Calculated properties

- Pd5Ni (10-10) surface (space group P-3m1, trigonal), 4.8 Å thick layer: DFT (PBE) magnetic moment per atom 0.31 μB per atom
- TiPS3 (space group R-3), sheet, 2 layers: PBE+D3(BJ) (remark: doubtful) magnetic moment per atom 0.13 μB per atom
- manganese phosphorus triselenide (space group C2/m, monoclinic): DFT (LDA) (remark: not the ground state) magnetic moment per atom 0.97 μB per atom
- InCr3O4Cl4 (space group Pmm2, orthorhombic), freestanding sheet, layer count 1: r2SCANh magnetic moment per atom 0.75 μB per atom
- CrNb2CN2 (space group Immm, orthorhombic): DFT (PBEsol) magnetic moment per atom 0.33 μB per atom
- TiAu2 (110) surface (space group I4/mmm, tetragonal), 7.2 Å thick layer: DFT (LDA) magnetic moment per atom 0.00 μB per atom
- Fe4Ni3 (110) surface (space group C2/m, monoclinic), 3.9 Å thick layer: RPBE magnetic moment per atom 1.92 μB per atom
- CoCuAl2 (110) surface (space group P4/mmm, tetragonal), 6.1 Å thick layer: vdW-DF-cx (remark: doubtful) magnetic moment per atom 0.04 μB per atom
- Ba2TiMnSb4 (space group I-4m2, tetragonal): DFT (r2SCAN) (remark: doubtful) magnetic moment per atom 0.38 μB per atom
- PtPdNi2 (110) surface (space group Pmmm, orthorhombic), 8.7 Å thick layer: DFT (PBEsol) magnetic moment per atom 0.55 μB per atom
- NiPt (11-20) surface (space group R-3m, rhombohedral), 9.4 Å thick layer: DFT (PBEsol) magnetic moment per atom 0.54 μB per atom
- V2SnMoO8 (space group Immm): DFT (PBEsol) magnetic moment per atom 0.33 μB per atom
- HfCoSi, (110) film, about 8 Å thick (on the ordered crystal's own axes): DFT (PBE) magnetic moment per atom 0.00 μB per atom
- NiCu3 (space group R-3m), (11-20) surface, 7.5 Å film: DFT (r2SCAN) magnetic moment per atom 0.12 μB per atom
- TiVTe4 (space group P2/m, monoclinic), freestanding sheet, layer count 1: hybrid DFT (HSE06) magnetic moment per atom 0.28 μB per atom
- CoAg (11-20) surface (space group R-3m, rhombohedral), 6.8 Å thick layer: DFT (PBE) magnetic moment per atom 0.89 μB per atom
- CsCrS2 (11-20) surface (space group R-3m, rhombohedral), 5.5 Å thick layer: hybrid DFT (HSE06) magnetic moment per atom 0.58 μB per atom
- Co3Al (space group Pm-3m, cubic): DFT (PBEsol) magnetic moment per atom 0.97 μB per atom
- CoCuAl (110) surface (space group I4mm, tetragonal), 6.0 Å thick layer: WC magnetic moment per atom 0.30 μB per atom
- MnFe2Ni3 (space group P2/m), (001) surface, 12.2 Å film: DFT (PBEsol) magnetic moment per atom 1.67 μB per atom
- Fe2Co, (010)-oriented film, ~8 Å thick ({110} of the parent cubic lattice), outermost Fe replaced by Mn: DFT (PBEsol) magnetic moment per atom 2.29 μB per atom
- Cs2NiO2 (space group I4/mmm, tetragonal): DFT (PBEsol) magnetic moment per atom 0.40 μB per atom
- CoAu3 (space group Pm-3m): DFT (PBEsol) (remark: not the ground state) magnetic moment per atom 0.38 μB per atom
- CoAgAl2 (110) surface (space group P4/mmm, tetragonal), 4.0 Å thick layer: DFT (LDA) magnetic moment per atom 0.04 μB per atom
- Gd8O8Se3S (space group P-3m1, trigonal): DFT (PBE) magnetic moment per atom 2.80 μB per atom
- O3-type NaRuO2: DFT (r2SCAN) magnetic moment per atom 0.25 μB per atom
- HfCoNiSi2 (space group I-4m2, tetragonal): DFT (PBEsol) magnetic moment per atom 0.08 μB per atom
- NiO8ICl (space group R3, rhombohedral), freestanding sheet, layer count 1: r2SCAN+rVV10 magnetic moment per atom 0.18 μB per atom
- Fe5Co4Ni (space group P4/mmm, tetragonal): DFT (r2SCAN) magnetic moment per atom 2.29 μB per atom [lab value: Fe5Co4Ni (alloy, Im-3m): saturation moment per atom = 2.126 μB (300 K, VSM saturation at room temperature)]
- γ-nickel: PW91 magnetic moment per atom 0.65 μB per atom [lab value: saturation moment per atom = 0.6 μB (bulk)]
- L12 FePd3 (space group Pm-3m), (111) surface, 9.0 Å film: LDA (VWN) magnetic moment per atom 1.05 μB per atom
- MnFe2Co2 (space group C2/m, monoclinic): DFT (PBEsol) magnetic moment per atom 2.14 μB per atom